DFT (r2SCAN) run on BaPd2SnAs [I4/mmm] finished: calculated bandgap energy = 0.0 eV
r²SCAN+rVV10 run on CsAuP [Cmce] finished: calculated bandgap energy = 1.0 eV
r²SCAN+rVV10 run on Cs4RaU3O12 [Fmm2] finished: calculated bandgap energy = 2.1 eV
hybrid DFT (HSE06) run on Ti4Ru7Sn4 [P-43m] finished: calculated bandgap energy = 0.0 eV
hybrid DFT (HSE06) run on Li3SbO4 [P-1] finished: calculated bandgap energy = 3.7 eV
an optimally tuned hybrid with spin-orbit coupling run on Li2YScO4 [P2/c] finished: calculated bandgap energy = 7.0 eV
hybrid DFT (HSE06) run on RbCuHfS3 [Cmcm] finished: calculated bandgap energy = 1.7 eV [experiment: band gap 1.7 eV (powder, diffuse reflectance)]
hybrid DFT (HSE06) run on Ga2SbAs [I-42d] finished: calculated bandgap energy = 1.0 eV [experiment: GaAs0.5Sb0.5 (alloy, F-43m): band gap 0.81 eV]
DFT (r2SCAN) run on La2MoO6 [P-3] finished: calculated bandgap energy = 2.5 eV [experiment: La2MoO6 (I-42m): band gap 3.65 eV (powder, absorption edge from reflection spectrum)]
hybrid DFT (HSE06) run on Cs2Na2HfTe4 [C222] finished: calculated bandgap energy = 2.7 eV
hybrid DFT (HSE06) run on NaCuS2 [P4/nmm] finished: calculated bandgap energy = 0.8 eV
DFT (r2SCAN) run on Ba3Er4O9 [R3] (remark: 4f levels left out) finished: calculated bandgap energy = 4.2 eV
rev-vdW-DF2 run on Rb2SnGeF6 [Pm] finished: calculated bandgap energy = 3.7 eV
DFT (r2SCAN) run on Ca3V2O8 [R-3m] finished: calculated bandgap energy = 3.9 eV [experiment: Ca3V2O8 (R3c): optical gap 3.55 eV (powder, UV-vis diffuse reflectance onset)]
hybrid DFT (HSE06) run on K2CoTe2 [Ibam] finished: calculated bandgap energy = 2.9 eV
DFT (r2SCAN) run on Dy2Pd2Pb [P4/mbm] (remark: 4f levels left out) finished: calculated bandgap energy = 0.0 eV